Computed values

## monoclinic CaZnHf₂N₄ (Cm)
DFT-r2SCAN results
theoretical lowest direct bandgap: 1.24 eV

## orthorhombic SiO₂ (Pnma)
DFT-HSE06 results
theoretical lowest direct bandgap: 7.62 eV
observed: SiO2 (P42/mnm): optical gap 8.75 eV (single crystal, 290 K, optical absorption threshold)

## monoclinic In₂AlAsSe₃ (Cm)
DFT-HSE06 results
theoretical lowest direct bandgap: 1.37 eV

## triclinic PtTiSF₆ (P1̄)
r2SCAN+U+rVV10 results
theoretical lowest direct bandgap: 2.16 eV